AlB2-type ScB2 in P6/mmm; DFT (r2SCAN); bulk modulus 196 GPa [experiment: bulk modulus 196 GPa (powder, high-pressure X-ray diffraction)]
Ni3AgAl4 in Cmmm; PET-OMat-S (machine-learned potential); bulk modulus 141 GPa
copper indium gallium oxide (Cu2InGaO4) in Imm2, no. 44; SevenNet-0 (machine-learned potential); bulk modulus 138 GPa
ZrSnPt2S8 in C2/m; PET-OMat-S (machine-learned potential); bulk modulus 39 GPa
WRu intermetallic in P4/mmm, no. 123; DFT (PBEsol); bulk modulus 330 GPa
rock-salt InN in Fm-3m; LAK; bulk modulus 171 GPa [experiment: bulk modulus 170 GPa]
PdAuSn8 intermetallic in C222, no. 21; MACE-MPA-0 (machine-learned potential); bulk modulus 52 GPa
cobalt copper aluminum oxide (CoCuAl4O8) in F-43m, no. 216; MACE-MPA-0 (machine-learned potential); bulk modulus 175 GPa
cesium sodium yttrium fluoride in Fm-3m, no. 225, lattice parameters set to Cs2NaBiF6 values; PET-OMat-S (machine-learned potential); bulk modulus 24 GPa
defect chalcopyrite cadmium gallium selenide; DFT (PBE); bulk modulus 32 GPa [experiment: bulk modulus 42 GPa (defect chalcopyrite, high-pressure X-ray diffraction)]
CuCrWS4 in P2/m; MACE-MPA-0 (machine-learned potential); bulk modulus 48 GPa
cubic zirconia in Fm-3m, no. 225; optB88-vdW; bulk modulus 245 GPa [experiment: ZrO2 (cubic, Fm-3m): bulk modulus 239 GPa (film, nanostructure, nanocrystalline, 5-10 nm grains, stabilizer-free, derived from indentation, nanoindentation)]
MnPtCo2 intermetallic in P4mm, no. 99; PET-OMat-S (machine-learned potential); bulk modulus 182 GPa
cadmium zinc scandium oxide (CdZnSc4O8) in F-43m, no. 216; MACE-MPA-0+D3(BJ) (machine-learned potential); bulk modulus 156 GPa
ruthenium molybdenum nitride (RuMo5N6) in P-3m1, no. 164; PET-OMat-S (machine-learned potential); bulk modulus 328 GPa
rock-salt YP in Fm-3m; MACE-MPA-0 (machine-learned potential); bulk modulus 93 GPa